KCuTe (P63/mmc): calculated and measured properties

Lattice constant c
- calculated, HSE: 10.11 Å
- calculated, r²SCAN: 10.06 Å
- expt.: 9.95 Å

Lattice constant a
- calculated, r²SCAN: 4.44 Å
- calculated, GGA-PBEsol: 4.399 Å
- calculated, HSE: 4.481 Å
- expt.: 4.46 Å (diffraction)

Volume
- calculated, BEEF-vdW: 30.51 Å³/atom
- calculated, r²SCAN+rVV10: 27.93 Å³/atom
- calculated, GGA-PBEsol: 27.94 Å³/atom
- calculated, HSE: 29.28 Å³/atom
- calculated, HSEsol: 28.06 Å³/atom
- calculated, r²SCAN+SOC: 28.65 Å³/atom
- calculated, DFT-LDA: 26.54 Å³/atom
- calculated, r²SCAN: 28.63 Å³/atom
- calculated, PET-OMAD-S (machine-learned potential): 28.03 Å³/atom
- calculated, GGA-PBE: 29.67 Å³/atom
- calculated, PET-OMat-S+D3(BJ) (machine-learned potential): 27.47 Å³/atom
- calculated, optB86b-vdW: 28.25 Å³/atom
- calculated, rev-vdW-DF2: 28.92 Å³/atom
- calculated, PBEsol+U: 28.9 Å³/atom
- expt.: 28.57 Å³/atom (diffraction)